First-principles data

- rhombohedral SrY5As4 (space group No. 166): r²SCAN mean atomic volume 29.3 Å^3/atom
- rhombohedral La2AsTe (space group No. 166): r²SCAN mean atomic volume 31.9 Å^3/atom
- TiSi17N24 (space group Pm): r²SCAN mean atomic volume 10.6 Å^3/atom
- cubic TiNi3H4 (space group No. 221): r²SCAN mean atomic volume 6.9 Å^3/atom
- tetragonal NaMg4Tl4Pb (space group No. 83): r²SCAN mean atomic volume 24.6 Å^3/atom
- orthorhombic Nb5W (space group No. 65): B3LYP mean atomic volume 18.0 Å^3/atom
- trigonal K6Li8Sb3 (space group No. 164): r²SCAN mean atomic volume 36.8 Å^3/atom
- tetragonal ScRh2Pb (space group No. 139): r²SCAN mean atomic volume 17.1 Å^3/atom
- monoclinic AgCdVO4 (space group No. 9): r²SCAN mean atomic volume 14.0 Å^3/atom [expt.: AgCdVO4 (Pnma): volume = 13.29 Å³/atom (diffraction)]
- orthorhombic MoSb2O6 (space group No. 42): r²SCAN mean atomic volume 14.5 Å^3/atom [expt.: MoSb2O6 (P-1): volume = 14.05 Å³/atom (diffraction)]
- monoclinic MoTeO6 (space group No. 7): r²SCAN mean atomic volume 12.1 Å^3/atom
- K2GeSi3O9 (space group P63/m): r²SCAN mean atomic volume 12.6 Å^3/atom
- PbGeO3 (space group R-3): r²SCAN mean atomic volume 16.1 Å^3/atom [expt.: PbGeO3 (P2/c): volume = 15.95 Å³/atom (diffraction)]
- cubic ytterbium(II) chloride (space group No. 225): r2SCAN+rVV10 mean atomic volume 24.5 Å^3/atom [expt.: YbCl2 (Pbca): volume = 25.61 Å³/atom (diffraction)]
- orthorhombic NaSrSb (space group No. 62): HSE06 mean atomic volume 32.0 Å^3/atom
- CuI (space group Cmcm): r2SCAN+rVV10 mean atomic volume 27.3 Å^3/atom [expt.: CuI (F-43m): volume = 29.08 Å³/atom (diffraction)]
- rhombohedral Ni3SnSbS2 (space group No. 166): r²SCAN mean atomic volume 16.4 Å^3/atom
- tetragonal Hf3NiH4 (space group No. 123): r²SCAN mean atomic volume 10.5 Å^3/atom
- orthorhombic Mg2NF (space group No. 51): r²SCAN mean atomic volume 12.2 Å^3/atom [expt.: Mg2NF (I41/amd): volume = 11.00 Å³/atom (diffraction)]
- hexagonal LaRh6Si4 (space group No. 187): r²SCAN mean atomic volume 14.8 Å^3/atom
- monoclinic RbK(IO3)2 (space group No. 6): r²SCAN mean atomic volume 18.3 Å^3/atom
- tetragonal Cu2FeGaS4 (space group No. 82): r2SCAN+rVV10 mean atomic volume 18.2 Å^3/atom
- K2Be2O3 (space group P-1): r²SCAN mean atomic volume 15.9 Å^3/atom
- tetragonal Pt3Ga2Al3Si (space group No. 119): r²SCAN mean atomic volume 16.9 Å^3/atom